PBE predicts that SiWO5 (space group I4mm) has a volume of 15.1 Å³/atom.
PET-OMAD-S (machine-learned potential) predicts that AgLiTa2S6 (space group Cmmm) (at 6 GPa) has a volume of 18.4 Å³/atom.
PBE+U gives FeCoCr4O8 (space group Imm2, No. 44) a volume of 11.0 Å³/atom.
SevenNet-l3i5 (machine-learned potential) predicts that platinum monogermanide (space group P2_13, No. 198) has a volume of 16.5 Å³/atom. Measurements on PtGe (Pnma) find a volume of 16.08 Å³/atom (diffraction).